Simulation summary

At the DFT (PBEsol) level, InGa₃PAs₃ (Amm2) (remark: without LO-TO splitting) shows a highest-frequency Γ mode without LO–TO splitting of 312 1/cm.
At the DFT (PBEsol) level, Rb₄AuBr₃ (Cmmm) shows a static k value of 6.
According to DFT (PBEsol), FrNa₂AsS₄ (I4̄2m) (+2.25% biaxial strain in the (100) plane) has a static k value of 8.
At the DFT (PBEsol) level, Co₃CuAl₂ (P4mm) (remark: without LO-TO splitting) shows a highest-frequency Γ mode without LO–TO splitting of 351 1/cm.
At the optB88-vdW level, HfTaTi2N4 (Cmmm) shows a density of electronic states g(E) within roughly 0.2 eV on either side of the Fermi level of 0.438 states/eV per atom.
According to DFT (PBEsol), Al₅N₂As₃ (Imm2) has a formation energy of -0.6 eV atom⁻¹.
According to rVV10, Ge₂Te₃Se (Cm) has an average distance from Te to its 2 nearest neighbors of 2.679 Å.
According to RPA@r²SCAN, CdAl3N (Pm-3m) (remark: doubtful: it includes the strain energy of another functional's geometry) has a formation energy of 0.1 eV atom⁻¹.
At the DFT (PBEsol) level, SrAgBi (P6₃mc) (on the lattice of CaAgBi) (remark: without LO-TO splitting) shows a highest-frequency Γ mode without LO–TO splitting of 159 1/cm.
At the DFT (r2SCAN) level, MgHfF6 (C2/m) (remark: doubtful: the cell's symmetry or starting geometry may have kept it from a lower structure) shows a density ρ of 4.189 g/cc, an a-axis length of 9.734 Å, a cell parameter along the b axis of 5.623 Å and a unit cell dimension c of 5.620 Å.
At the r²SCAN+rVV10 level, FeGa2S4 (P-3m1) shows a lowest ω_opt(Γ) (< 0 if imaginary) of 51.21 1/cm.
At the DFT (r2SCAN) level, Sc₂InGa₂N₅ (I4mm) shows a directionally averaged hole effective mass (harmonic mean) of 0.638 m0.
At the DFT (r2SCAN) level, YTa₂Si₂C (P4/mmm) (on the lattice of YMo2Si2C) shows an average nearest-neighbor distance ⟨dNN⟩ of 2.241 Å and a ⟨d⟩ from the Ta site to its 2 NNs of 2.101 Å.
At the r²SCAN+rVV10 level, CdB (R3̄m) shows a density of electronic states g(E) within roughly 0.2 eV on either side of the Fermi level of 0.262 states/eV per atom, a Fermi-surface average of vF of 9.390 10⁵ m/s, a Drude ħω_p (rms average over x, y and z) of 8.146 eV, an intraband plasma frequency ωp (E ∥ ab) of 8.331 eV, an unscreened plasma frequency along c of 7.763 eV and an orientationally averaged ρλ figure of merit of 9.293 10⁻¹⁶ Ω m².
At the r²SCAN+D3(BJ) level, Ga₂TaAsO₈ (Cmmm) shows a formation energy of -2.1 eV atom⁻¹.
According to DFT (PBEsol), Sn₄MgSe₂Te₃ (R3m) (on the lattice of Pb4MgSe2Te3) (remark: without LO-TO splitting) has a highest-frequency Γ mode without LO–TO splitting of 191 1/cm.
At the DFT (PBEsol) level, epsilon-Ag3Sn (Pmmn) (+1% biaxial strain in the (001) plane) shows a lowest ω_opt(Γ) (< 0 if imaginary) of 67.83 1/cm.
At the DFT-LDA level, CdSnBiSb (I212121) shows a formation energy of 0.1 eV atom⁻¹.
At the r²SCAN+rVV10 level, Sr6SSe3Te2 (C2/m) (on the lattice of Ba6SSe3Te2) shows a calculated minimum direct band gap of 2.614 eV.
According to PBEsol+D3(BJ), Ba₂AuAs (Fm3̄m) has a calculated minimum direct band gap of 0.642 eV.
At the optB88-vdW level, Cd₂Hg₃Te₅ (R3m) (-3% biaxial strain in the (0001) plane) shows a V/N of 36 Å³/atom.
At the DFT (PBEsol) level, TaMo5 (Cmmm) (+1% biaxial strain in the (001) plane) (remark: without LO-TO splitting) shows a highest-frequency Γ mode without LO–TO splitting of 266 1/cm.
At the r²SCAN+SOC level, Hg₂SnGeAs₄ (I4̄2m) shows a density of electronic states g(E) within roughly 0.2 eV on either side of the Fermi level of 0.088 states/eV per atom.
At the hybrid DFT (HSE06) level, MgCd₂AsClI₂ (Pm) shows a lowest ω_opt(Γ) (< 0 if imaginary) of 27.59 1/cm.
At the DFT (PBEsol) level, Ag₂ZnGeSeTe₃ (Cm) shows a calculated electronic band gap of 0.0 eV.
At the DFT (PBEsol) level, Mn₃Mo (Immm) shows a density of electronic states g(E) within roughly 0.2 eV on either side of the Fermi level of 1.313 states/eV per atom, a Fermi-surface average of vF of 2.531 10⁵ m/s, a near-EF spin polarization of 45.68 % and a largest on-site spin moment of 1.540 μ_B.
According to r²SCANh, Rb2ClBr (P4/mmm) has a V/N of 39 Å³/atom.
According to DFT-LDA, Pt₃Cd₂Cu (P3̄m1) has a density of electronic states g(E) within roughly 0.2 eV on either side of the Fermi level of 0.529 states/eV per atom.
According to SevenNet-0 (machine-learned potential), LiYPdSn (F4̄3m) has a V/N of 19 Å³/atom.
At the sX-LDA level, CdZn₅S₃Te₃ (P3m1) shows a calculated electronic band gap of 0.3 eV.
According to PET-OMat-S (machine-learned potential), PrPt5 (Cmmm) has a V/N of 19 Å³/atom. In the lab, PrPt5 (P6/mmm) shows a volume of 18.10 Å³/atom (diffraction).
According to DFT (r2SCAN), LiIrSSe (R3m) has a formation energy of -0.6 eV atom⁻¹.